Mo3SSe5 in Cm; optB88-vdW; theoretical minimum direct band gap: 1.398 eV
LiTiIrSi in No. 216; HSE06; theoretical minimum direct band gap: 2.480 eV
SnS₂ in No. 166, -2.4% uniaxial strain along [1-100]; B1WC; theoretical minimum direct band gap: 2.285 eV; vs experimental value: unstrained SnS2 (P-3m1): smallest direct gap = 2.88 eV (optical measurement)
Pb₂CdS₃ in No. 139; HSE06; theoretical minimum direct band gap: 1.518 eV
CH₂Br₂ in No. 15; HSE06+D3; theoretical minimum direct band gap: 5.700 eV
Sr₂LiAuP₂ in No. 25; HISS+SOC; theoretical minimum direct band gap: 0.332 eV
YScO₄ in No. 8, +1% biaxial strain in the (001) plane; WC; theoretical minimum direct band gap: 3.527 eV
HP1-SiS2 in P21/c, +2.4% shear strain between [010] and [100]; N12-SX; theoretical minimum direct band gap: 4.571 eV; hole eff. mass (directional harmonic avg.): 1.618 m₀
CsAuS2 in Cmcm; HSE06; theoretical minimum direct band gap: 2.518 eV; hole eff. mass (directional harmonic avg.): 1.107 m₀
SrMg₅P₄ in No. 164; optB86b-vdW; theoretical minimum direct band gap: 1.918 eV
C₅H₁₃N₃O₃ in No. 2; rev-vdW-DF2; theoretical minimum direct band gap: 3.769 eV
CsNa₂Bi in No. 225; HSE06; theoretical minimum direct band gap: 0.554 eV
C5H4N2O3Se2 in P-1, at 1.5 GPa; revPBE0; theoretical minimum direct band gap: 3.912 eV
In₃Al₂BP₆ in No. 156, at 4.5 GPa; r2SCAN0; theoretical minimum direct band gap: 1.453 eV
BaMg₂Si₂O₇ in No. 15, -1% uniaxial strain along [100]; GW (G₀W₀@r2SCAN); theoretical minimum direct band gap: 7.417 eV
AgCd₂AlSe₄ in No. 8; M11; theoretical minimum direct band gap: 5.953 eV